DFT results

* CuSiO3 [Pmma], -1% biaxial strain in the (001) plane: rVV10 (remark: not the ground state) largest spin moment on one atom 0.664 μB, energy relative to the unstrained cell 1.245 meV/atom, mean in-plane stress, positive in tension -1.704 GPa
* Sr2RuAlO6 [Fm-3m], +1% biaxial strain in the (001) plane: HSE06 (remark: not the ground state) largest spin moment on one atom 1.780 μB, energy relative to the unstrained cell 2.338 meV/atom, mean in-plane stress, positive in tension 3.242 GPa
* RbFeS2 [C2/c], on the lattice of RbFeSe2: LDA largest spin moment on one atom 3.019 μB
* BaCoS2O8 [C2/m]: r2SCAN+rVV10 largest spin moment on one atom 2.656 μB
* Mn3Si [P4/mmm]: LDA (remark: doubtful: the cells may be in different spin or electronic states, so their differences needn't come from the stated change) largest spin moment on one atom 1.062 μB [measured: Mn3Si (DO3, Fm-3m): ordered moment 0.19 μB (for Mn, A,C site)]
* AgMnAlTe3 [Cm]: r2SCAN0 (remark: not the ground state) largest spin moment on one atom 4.553 μB
* LiRuBr4 [I-4]: r2SCAN (remark: doubtful: a missing or small moment may come from starting with too little spin, or none) largest spin moment on one atom 0.761 μB
* MgRuO4F [C2/m]: HISS largest spin moment on one atom 0.451 μB
* M'-GdTaO4, -1% biaxial strain in the (001) plane: r2SCAN largest spin moment on one atom 6.928 μB, energy relative to the unstrained cell 2.207 meV/atom, mean in-plane stress, positive in tension -2.850 GPa
* CaMnF6 [R-3], -3% uniaxial strain along [0001]: TM largest spin moment on one atom 2.668 μB
* CuV2O6 [P-1]: HSEsol largest spin moment on one atom 0.739 μB [measured: ordered moment 0.72 μB (for Cu, assuming one of two possible magnetic structures, extrapolated to 0 K, by neutron diffraction, on a powder)]
* Ba2FeTaO6 [Fm-3m], on the lattice of Ba2AlTaO6: TASK largest spin moment on one atom 4.243 μB
* CuAu3F8 [C2/m]: r2SCAN+D3(BJ) (remark: doubtful: two programs disagree under rVV10) largest spin moment on one atom 0.686 μB, energy of mixing from AuF2 and CuF2 in the Cmce structure -10.85 meV/atom
* Cs3RbNi2O4 [Amm2]: r2SCAN50 largest spin moment on one atom 1.686 μB, energy of mixing from Cs2NiO2 and Rb2NiO2 in the I4/mmm structure 7.650 meV/atom
* LiY2RuO6 [P2_1/c]: r2SCAN (remark: not the ground state; doubtful: differences from other cells or methods may come from unequal k-meshes, smearings or other settings) largest spin moment on one atom 1.760 μB
* NbIrCoAl [F-43m]: LDA (remark: doubtful: the smearing may have much effect on the result) largest spin moment on one atom 1.176 μB
* 2H-VSe2: r2SCAN+SOC largest spin moment on one atom 1.127 μB, largest orbital moment on one atom, in size 0.008 μB
* NaMoTl2F6 [Fm-3m]: PBEsol+SOC largest spin moment on one atom 2.493 μB, largest orbital moment on one atom, in size 0.072 μB
* corundum V2O3: HSE06 (remark: doubtful: it relaxed to a cell whose proportions differ from the given one's by over 8%) largest spin moment on one atom 1.673 μB [measured: ordered moment 1.2 μB (for V)]
* MnSc2S2Se2 [P1]: TPSS largest spin moment on one atom 4.241 μB
* Mg3Mn3Se4Te2 [P3m1], +3% biaxial strain in the (0001) plane, other dimensions held: LDA (remark: not the ground state) largest spin moment on one atom 4.852 μB
* RbCrF6 [R-3]: HSE03 (remark: doubtful) largest spin moment on one atom 0.900 μB
* CoCu2In2 [P3m1]: WC (remark: doubtful) largest spin moment on one atom 0.425 μB
* La5YMo2O12 [P1]: WC (remark: not the ground state) largest spin moment on one atom 2.346 μB
* Fr2MoCuI6 [Fm-3m]: B1WC (remark: not the ground state) largest spin moment on one atom 2.519 μB
* MgMn3SeTe3 [C2], on the lattice of MgMn3STe3: HISS (remark: doubtful) largest spin moment on one atom 4.614 μB
* La2FeAlO6 [I4/m], +1.5% biaxial strain in the (001) plane: optB86b-vdW+SOC (remark: not the ground state) largest spin moment on one atom 3.947 μB, largest orbital moment on one atom, in size 0.021 μB
* KIrF6 [R-3m]: LAK largest spin moment on one atom 1.399 μB
* Pt7Ni [Fm-3m]: PBEsol largest spin moment on one atom 0.904 μB, Poisson's ratio (Hill average) 0.360, longitudinal speed of sound in a polycrystal 4.401 km/s, transverse speed of sound in a polycrystal 2.059 km/s, elastic Debye temperature 282.7 K
* MnF3 [Pm-3m]: WC largest spin moment on one atom 3.663 μB [measured: MnF3 (monoclinic, C2/c): ordered moment 4 μB (for Mn, 4.2 K)]
* ScNiF6 [R-3], at 6 GPa: r2SCAN largest spin moment on one atom 2.246 μB
* Ba2LuFeO6 [Fm-3m]: LAK (remark: not the ground state) largest spin moment on one atom 2.779 μB